{"formula": "A15 Ta3Sn", "experiment": "volume 18.36 Å³/atom (diffraction)", "xc": "r2SCAN", "average volume per atom [A^3/atom]": 19}
{"formula": "LaIrSi3", "sg": "I4mm, tetragonal", "xc": "revPBE", "average DOS within approximately ±0.2 eV of the Fermi level [states/eV per atom]": 0.324}
{"formula": "antifluorite Li2Se", "case": "(001) in-plane biaxial strain of +1.5%", "xc": "SevenNet-0 (machine-learned potential)", "energy difference ΔE with respect to the unstrained lattice [meV per atom]": 1.746, "average of the two in-plane principal stresses (tension taken as positive) [GPa]": 0.990}
{"formula": "AlCu2", "sg": "I4/mmm", "xc": "PBEsol", "density [g/cm³]": 6.955, "average distance from each atom to its closest neighbor [Å]": 2.519, "unit cell dimension a [Å]": 3.009, "unit cell dimension c [Å]": 8.125, "⟨d_NN⟩ (Al site, 12-fold coordination) [Å]": 2.636}
{"formula": "IrO2", "sg": "P4_2/mnm, tetragonal", "case": "P = 12 GPa", "experiment": "IrO2 (P42/mnm) at ambient pressure: volume 10.68 Å³/atom (diffraction)", "xc": "PET-OMAD-S (machine-learned potential)", "average volume per atom [A^3/atom]": 10}
{"formula": "NaLi3I4", "sg": "Pm-3m", "xc": "PBE", "static dielectric constant κ": 55}
{"formula": "AgRh3", "sg": "Pm-3m, cubic", "xc": "PBEsol", "bulk modulus B [GPa]": 236}
{"formula": "Ga2AlN3", "sg": "I-4m2, tetragonal", "xc": "PBE", "average volume per atom [A^3/atom]": 12}